Calculated properties

Crystal	Space group	Case	Method	Remark	Result	experiment
CdPb3S2Se2	Pmm2	-	vdW-DF2	-	volume 29.6 Å³/atom	-
CoPt4Ni	P4/mmm	uniaxial strain ε = +2.25% along [100]	EAM (force field)	-	lowest optical phonon at the zone centre (negative if imaginary) 58.31 cm⁻¹	-
perovskite bismuth indate	Pna2_1	(010) in-plane biaxial strain of +0.5%	DFT-PBEsol	-	lowest optical phonon at the zone centre (negative if imaginary) 63.10 cm⁻¹	-
C2Cl4S2	P2_1/c	-	PET-MAD-S 1.6+D3(BJ) (machine-learned potential)	-	volume 22.2 Å³/atom	-
OsC4O4	Ibam	-	r²SCAN+rVV10	without LO-TO splitting	top optical phonon 2183 cm-1	-
Al4AsS3	I4/mmm	uniaxial strain ε = +1.2% along [001]	HSEsol	-	density of states within about 0.2 eV of the Fermi level 0.295 states/eV per atom; energy relative to the unstrained cell 1.114 meV/atom; uniaxial stress, positive in tension 1.642 GPa	-
CaLaAl2Si2	P-3m1	-	LAK	-	volume 22.9 Å³/atom	-
BiNbO4 (bismuth orthoniobate)	Cmc2_1	-	HISS	without LO-TO splitting	top optical phonon 934 cm-1	BiNbO4 (Pnna): highest zone-centre phonon = 894 cm⁻¹ (powder, Raman scattering at room temperature)
Ca2PdH4	I4/mmm	-	MACE-MPA-0 (machine-learned potential)	-	shear modulus (Hill average) 25.49 GPa; Young's modulus (Hill average) 64.27 GPa; elastic constant C11 80.01 GPa; elastic constant C12 13.77 GPa; elastic constant C13 24.84 GPa; elastic constant C33 130.7 GPa	-
ω-elemental iron	-	-	MACE-MPA-0 (machine-learned potential)	-	lowest optical phonon at the zone centre (negative if imaginary) -181.7 cm⁻¹	-
Ba2IrZnN	P4/mmm	uniaxial strain ε = +2% along [110]	DFT-HSE06	-	lowest optical phonon at the zone centre (negative if imaginary) 26.10 cm⁻¹	-
Y3CoAl3Sn2	P-62m	-	DFT-PBEsol	-	volume 20.8 Å³/atom	-
BeCd2ZnSe4	R3m	-	DFT-PBEsol	-	mean electron mass 0.10 m_e	-
Mg2PbGeAs4	I-4	-	DFT-PBEsol	-	lowest optical phonon at the zone centre (negative if imaginary) 49.99 cm⁻¹	-
V5Cu	Cmmm	-	MACE-MPA-0 (machine-learned potential)	-	lowest optical phonon at the zone centre (negative if imaginary) 127.8 cm⁻¹	-
TiGaN2	R3m	-	DFT-r2SCAN	-	lowest optical phonon at the zone centre (negative if imaginary) 95.45 cm⁻¹	-